Calculated properties

YMg3N3 in P63/mmc, no. 194 / r²SCAN / calculated band gap E_g 2.4 eV
Na2Pd(SeO4)2 in P-1, no. 2 / GGA-PBE / calculated band gap E_g 1.7 eV
Cs2SeBr6 in P-3m1, no. 164 / HSE / calculated band gap E_g 2.6 eV
BaMn2As2 in P-3m1 / r2SCAN+rVV10 / calculated band gap E_g 0.2 eV [lab value: BaMn2As2 (I4/mmm): band gap 0.86 eV (single crystal, infrared transmission)]